Calculations on FePC [R3̄m, no. 166] with rev-vdW-DF2 yield a V/N of 12.2 Å³ per atom.

With DFT-LDA, we obtain for CoFe₃B₄ [Pm, no. 6] (ε_[001] = -1%, uniaxial) a total magnetic moment per atom of 0.46 Bohr magnetons per atom.

With DFT (PBEsol), we obtain for ordered Hf₀.₆₂₅Zr₀.₃₇₅N [Cm, no. 8] (ε_[010] = -1%, uniaxial) a longest Zr–X distance (X = first-shell neighbor) of 2.304 Å and a ⟨ε_⊥⟩ of 0.287 %.

With GLLB-SC, we obtain for HfZrSn2S8 [P3m1] (+1.6% biaxial strain in the (0001) plane) a reciprocal of the direction-averaged inverse hole effective mass of 0.727 m_e.

With PET-MAD-S 1.6 (machine-learned potential), we obtain for B2 RuAl [Pm-3m] (on the lattice of RuGa) a bulk modulus of 185 GPa. In the lab, unstrained RuAl (Pm-3m) shows a bulk modulus of 208 GPa.

With GLLB-SC, we obtain for ZnSn₅O₆ [Pmm2, no. 25] (ε_[010] = +2%, uniaxial) a reciprocal of the direction-averaged inverse hole effective mass of 0.869 m_e.

With DFT (PBEsol), we obtain for MnB₂ [P6/mmm, no. 191] a V/N of 7.4 Å³ per atom. As measured, MnB2 (P6/mmm) has a volume of 7.92 Å³/atom (diffraction).

Calculations on CdMg₃S₃Se [Amm2, no. 38] with DFT (PBE) yield a D_calc of 3.030 g/cm^3, a mean nearest-neighbour distance of 2.502 Å, a cell length a of 4.119 Å, a b-axis length of 8.260 Å, a c of 11.62 Å and an average nearest-neighbor distance at the 4-coordinate Mg site of 2.503 Å.

With DFT (PBE), we obtain for CuPH₄ [Cmmm, no. 65] an electronic DOS g(E_F) of 0.145 states/eV per atom.

Calculations on TiHfN₂Cl₂ [Pmm2, no. 25] with PBE+D3(BJ) (remark: doubtful) yield an average electron effective mass of 0.48 m_e.

With PET-OMat-S (machine-learned potential), we obtain for Ni₄ReEr [F4̄3m, no. 216] a V/N of 13.5 Å³ per atom.

With HSE06@PBE, we obtain for ZnSn₂O₃ [C2/m, no. 12] (biaxially strained by +1% in the (001) plane) a calculated band gap E_g of 1.94 eV.

With r2SCAN meta-GGA, we obtain for Ba4PbZr5O15 [Cmmm] (remark: doubtful) a reciprocal of the direction-averaged inverse hole effective mass of 1.379 m_e.

Calculations on Mn [Im3̄m, no. 229] with DFT (PBEsol) yield a D_calc of 8.721 g/cm^3, a mean nearest-neighbour distance of 2.386 Å, a cell length a of 2.755 Å and an average nearest-neighbor distance at the 8-coordinate Mn site of 2.386 Å. Experiment gives Mn (bcc) a density of 7.4 g/cm³.

With r2SCAN meta-GGA, we obtain for ordered Pd₂Ge₀.₇₅Si₀.₂₅ [Pmm2, no. 25] an average DOS within approximately ±0.4 eV of the Fermi level of 0.428 states/eV per atom.

Calculations on Mo₃TaTi₂ [Cmmm, no. 65] (biaxially strained by -2% in the (001) plane) with DFT (PBEsol) yield an average DOS within approximately ±0.2 eV of the Fermi level of 1.162 states/eV per atom, a ΔE vs. the undeformed cell of 12.14 meV atom⁻¹ and a ⟨σ_∥⟩ (tension positive) of -5.630 GPa.

With DFT (PBE), we obtain for MnFeSe2 [P-3m1] (-2.4% uniaxial strain along [0001], other dimensions held) a mean nearest-neighbour distance of 2.501 Å, a smallest first-neighbour distance of manganese of 2.584 Å and a longest Mn–X distance (X = first-shell neighbor) of 2.633 Å.

With r2SCAN meta-GGA, we obtain for LiBr [F-43m] a formation energy per atom of -1.83 eV atom⁻¹. In the lab, LiBr (Fm-3m) shows a formation enthalpy of -350.2 kJ/mol (298 K).

With rev-vdW-DF2, we obtain for GeBi₃SbS₇ [P3m1, no. 156] a formation energy per atom of -0.41 eV atom⁻¹.

Calculations on Bi₂O₃ [P4₂/mcm, no. 132] with r2SCAN meta-GGA yield a formation energy per atom of -1.15 eV atom⁻¹. Experiment gives Bi2O3 (monoclinic, P21/c) a formation enthalpy of -574 kJ/mol (298 K).

Calculations on In2AlNSb2 [I-4m2] with PBEsol+D3 yield an average DOS within approximately ±0.2 eV of the Fermi level of 0.339 states/eV per atom.

Calculations on CuAu-ordered Ga₀.₅Al₀.₅N [P4̄m2, no. 115] (biaxially strained by -0.5% in the (110) plane) with DFT (PBE) yield a static ε_r of 9.5.

With DFT-LDA, we obtain for ReSeTe [P-6m2] an average DOS within approximately ±0.2 eV of the Fermi level of 0.907 states/eV per atom, a spin polarisation of the electronic states near the Fermi level of 9.31 % and a maximum atom-resolved spin moment of 0.365 μ_B.

With r2SCAN meta-GGA, we obtain for ordered Ga₀.₅Al₀.₅P [P3m1, no. 156] (uniaxial [0001] strain of +1.6%, laterally clamped) an average electron effective mass of 0.28 m_e.